Simulation summary

## hexagonal K2Ag [P6/mmm]
DFT (PBEsol) results
formation energy per atom: 0.26 eV per atom

## tetragonal UNiGa5 [P4/mmm]
PBEsol+SOC results
remark: not the ground state; doubtful
net spin moment: 0.09 μB per atom

## tetragonal Cu3Sn2Sb [P4/mmm]
PET-OMAD-S (machine-learned potential) results
volume: 18.1 Å³ per atom

## orthorhombic stibane (SbH3) [Ama2]
sX-LDA results
remark: doubtful: it relaxed to a cell whose proportions differ from the given one's by over 8%
volume: 15.9 Å³ per atom

## Cs4Ag2AsSb [Amm2]
PET-OMat-S (machine-learned potential) results
wavenumber of the lowest-lying optical phonon at the Brillouin zone centre (negative if imaginary): 30.07 1/cm

## Zr2TiS2Se4 [P-3m1]
optPBE-vdW results
volume: 24.3 Å³ per atom

## Mg3SnSi2O8 [C2/m]
r2SCAN meta-GGA results
calculated minimum direct band gap: 2.819 eV

## cubic TiCo [Pm-3m]
DFT (PBEsol) results
near-Fermi-level density of states (DOS, window half-width ≈ 0.2 eV): 1.146 states/eV per atom
average v_F: 3.220 10⁵ m/s
spin polarization near the Fermi level: 10.30 %
maximum atom-resolved spin moment: 0.748 Bohr magnetons

## β-BaCu2S2, +1.8% shear strain between [001] and [100]
r2SCAN meta-GGA results
E(ε) − E(0): 0.577 meV per atom
shearing stress: 0.534 GPa

## monoclinic Ti4B2SnPb [P2/m]
MS0 results
formation energy per atom: -0.46 eV per atom

## monoclinic Sr2MnWO6 [P2_1/c], +2.4% biaxial strain in the (100) plane
r2SCAN+rVV10 results
remark: not the ground state
net spin moment: 0.50 μB per atom

## tetragonal Mg6LaSc [P4/mmm]
r2SCAN meta-GGA results
a: 5.147 Å
unit-cell parameter c: 7.378 Å
mass per unit volume: 2.801 g/cm^3
average nearest-neighbor distance ⟨d_NN⟩: 3.128 Å

## LiCuSe [P63/mmc]
DFT-LDA results
formation energy per atom: -0.63 eV per atom

## rhombohedral TiHgS2 [R-3m]
r2SCAN meta-GGA results
volume: 22.2 Å³ per atom

## rhombohedral Pb3SnSe2Te2 [R3m]
DFT (PBEsol) results
remark: doubtful: the gap is so narrow that the bands may be inverted
hole eff. mass (directional harmonic avg.): 0.081 m₀

## tetragonal Pb4CdS3Se2 [I4/mmm]
DFT (PBEsol) results
volume: 25.9 Å³ per atom

## monoclinic RhSnTe [P2_1/c], at 1.5 GPa
HSE06 hybrid DFT results
calculated minimum direct band gap: 0.701 eV

## alpha-Ti [P63/mmc], +1% biaxial strain in the (11-20) plane
HSE06 hybrid DFT results
near-Fermi-level density of states (DOS, window half-width ≈ 0.2 eV): 0.526 states/eV per atom
average v_F: 4.701 10⁵ m/s

## cubic cesium trichlorostannate [Pm-3m]
DFT-LDA results
volume: 32.3 Å³ per atom
observed: volume 33.35 Å³/atom (diffraction)

## NbIr2Co [Amm2]
DFT (PBEsol) results
volume: 13.8 Å³ per atom

## tetragonal Pd4Ni3Ga [I4/mmm]
MACE-MPA-0 (machine-learned potential) results
volume: 13.6 Å³ per atom

## In4Al3P4Bi3 [R3m]
MACE-MPA-0 (machine-learned potential) results
polycrystalline shear modulus in the Voigt-Reuss-Hill approximation: 17.10 GPa
Young's modulus (Voigt–Reuss–Hill average): 46.55 GPa
elastic stiffness coefficient c11: 81.34 GPa
elastic stiffness coefficient c12: 43.47 GPa
elastic stiffness coefficient c13: 41.37 GPa
elastic stiffness coefficient c33: 88.89 GPa

## orthorhombic Ta5Fe [Cmmm], spins alternating (010) planes
r2SCAN meta-GGA results
net spin moment: 0.00 μB per atom

## orthorhombic dicalcium germanate (Ca2GeO4) [Ama2], on the lattice of Sr2GeO4
DFT (PBEsol) results
calculated bandgap energy: 2.95 eV